First-principles data

| formula | space group | case | measured | functional | remark | result |
|---|---|---|---|---|---|---|
| zinc-blende AlAs | F-43m, #216 | - | - | PBEsol+D3(BJ) | - | frequency of the highest optical mode at Γ in the computed cell 392.9 cm⁻¹ |
| In3ScC3 | P-6m2, #187 | - | - | PET-OMat-S (machine-learned potential) | - | Hill-averaged shear modulus GH 23.14 GPa; VRH Young's modulus 63.34 GPa; elastic constant C11 149.8 GPa; elastic constant C12 89.58 GPa; elastic constant C13 39.36 GPa; elastic constant C33 112.7 GPa |
| Ge2SiN4 | I-42d | neutral Si vacancy, 28-atom cell | - | HSE06@PBE | - | calculated maximum gap around the Fermi energy 1.368 eV; calculated energy gap between occupied and unoccupied states 1.332 eV; net spin magnetic moment per cell 4 Bohr magnetons; maximum atom-resolved spin moment 0.261 Bohr magnetons |
| Zn2SiO4 | Pbam | (010) surface, 9.4 Å film | - | DFT (PBE) | doubtful: it includes the strain energy of another functional's geometry | E_surf 0.94 J m-2 |
| Ta2BP | R-3m, #166 | neutral carbon interstitial, 28-atom cell | - | r2SCAN+D3(BJ) | - | D(E) averaged from about 0.4 eV below to about 0.4 eV above EF 0.331 states/eV per atom |
| pyrochlore Hf2La2O7 | Fd-3m, #227 | - | - | revPBE | doubtful | harmonic mean of the directional hole effective masses 0.760 m0 |
| Cs3Mg3Br7Cl2 | C2/m | - | - | DFT (r2SCAN) | - | CBM effective mass 0.39 m0 |
| Ti3CN2 | P-3m1, #164 | oxygen at the nitrogen position, 1 in 8 | - | SevenNet-l3i5 (machine-learned potential) | - | substitution energy -1.53 eV |
| ZrGe2SiO8 | Pmmm | - | - | DFT (PBE) | - | heat of formation -2.12 eV atom⁻¹ |
| GaAl3PSb3 | Amm2, #38 | - | - | PET-OMAD-S (machine-learned potential) | - | aggregate compressional wave velocity VP 4.684 km/s; vt (polycrystal) 2.578 km/s; Debye temperature derived from elastic moduli 286.3 K |
| TaSe2 | - | phosphorus at the selenium position in a sheet, 1 in 24 | - | DFT (PBE) | - | unit-cell edge length a 3.470 Å; thickness t measured between outermost atomic centres 3.466 Å; average distance from the dopant site to its 3 nearest neighbors 2.450 Å; per-atom area change ΔA/A0 -0.017 % |
| β-ZrNCl | - | 2D form, 1 layer | - | DFT-LDA | - | harmonic mean of the directional hole effective masses 2.960 m0 |
| ordered W0.5Mo0.5O3 | P4mm, #99 | vanadium at the molybdenum position, 1 in 4 | - | DFT (PBE) | - | unit-cell edge length a 5.310 Å; unit cell dimension c 4.077 Å; average distance from the dopant site to its 5 nearest neighbors 1.831 Å; ΔV/V (per-atom volumes) -0.520 % |
| zinc-blende BP | F-43m | (110) surface, 4.8 Å film | - | revPBE | - | E_surf 1.88 J m-2 |
| ordered BaGe0.5Si0.5 | - | (010) slab, about 8 Å thick (on the ordered crystal's own axes), with Pb for the outermost Si | - | DFT (PBE) | - | D(E) averaged from about 0.2 eV below to about 0.2 eV above EF 0.954 states/eV per atom |
| GaLiS2 | P-3m1, #164 | (10-10) surface plane, 9.2 Å film | - | PW91 | doubtful: it includes the strain energy of another functional's geometry | E_surf 0.36 J m-2 |
| TiNb2Ta2C5 | Cm, #8 | - | - | DFT (PBE) | - | D(E) averaged from about 0.4 eV below to about 0.4 eV above EF 0.323 states/eV per atom |
| ordered Zr0.5Ti0.5N | R-3m, #166 | neutral titanium antisite on the zirconium site, 32-atom cell | - | DFT (PBEsol) | - | D(E) averaged from about 0.4 eV below to about 0.4 eV above EF 0.378 states/eV per atom |
| Al6PAs4Sb | P3m1 | Si substituting for As (site 3 of 4), 1 in 16 | - | DFT (PBE) | - | unit-cell edge length a 4.071 Å; unit cell dimension c 20.13 Å; average distance from the dopant site to its 4 nearest neighbors 2.440 Å; ΔV/V (per-atom volumes) -0.121 % |
| Co2CaP2 | I4/mmm, #139 | - | ordered moment 0.32 μB (collapsed tetragonal, powder, for Co, neutron diffraction) | DFT-LDA | - | D(E) averaged from about 0.2 eV below to about 0.2 eV above EF 0.564 states/eV per atom; spin polarization near the Fermi level 24.86 %; maximum atom-resolved spin moment 0.521 Bohr magnetons |
| GaAlNP | P3m1 | (11-20) surface, 7.0 Å film | - | hybrid DFT (HSE06) | - | electron affinity 3.80 eV |
| Si-I | - | neutral fluorine interstitial, 32-atom cell, from the pure elements | - | PBE+D2 | doubtful: it includes the strain energy of another functional's geometry | formation enthalpy -1.57 eV |
| AlAgRbKF6 | F-43m, #216 | neutral vacant fluorine site, 40-atom cell | - | DFT (r2SCAN) | - | net spin magnetic moment per cell 1 Bohr magnetons; maximum atom-resolved spin moment 0.153 Bohr magnetons |
| NaK3TeSO8 | P3m1, #156 | - | - | DFT (r2SCAN) | doubtful: it includes the strain energy of another functional's geometry | E_mix (ref. K3NaS2O8 and K3NaTe2O8, both P-3m1) 20.26 meV atom⁻¹ |
| V2NbTaSe10 | Cm, #8 | - | - | r2SCAN+rVV10 | - | CBM effective mass 1.55 m0 |
| ordered Sn0.25Ge0.75 | C2/m, #12 | (001) surface plane, 7.2 Å film, hydrogen-capped | - | DFT (PBEsol) | - | film thickness t between the outermost non-hydrogen atom centers 5.735 Å; d_min (non-H atoms only) 2.462 Å |
| ordered AlP0.375As0.625 | Cm, #8 | - | - | DFT (PBE) | - | unit-cell edge length a 26.20 Å; length of lattice vector b 3.997 Å; unit cell dimension c 6.917 Å |
| Al2GaN3 | Cm, #8 | - | Al2GaN3 (alloy, P63mc): band gap 4.87 eV (film, optical transmittance and reflectance) | HSE06@PBE | - | calculated maximum gap around the Fermi energy 4.628 eV; calculated energy gap between occupied and unoccupied states 4.628 eV |
| ReTiS4 | - | bismuth at the rhenium position in a sheet, under -0.75% of biaxial strain in its plane, 25% Bi | - | DFT (PBEsol) | - | thickness t measured between outermost atomic centres 3.268 Å; average distance from the dopant site to its 6 nearest neighbors 2.648 Å; per-atom area change ΔA/A0 0.000 % |
| O1-CoO2 | - | - | CoO2 (Cm): volume 10.12 Å³/atom (diffraction) | rev-vdW-DF2 | - | average volume per atom 9.5 Å³ per atom |
| HfZrC | Pmn21 | Y substituting for Hf, 1 in 8 | - | DFT (r2SCAN) | - | substitution energy 1.10 eV |
| In5NP2As2 | R3m, #160 | (11-20) surface plane, 8.3 Å film | - | RPBE | - | electron affinity 4.08 eV |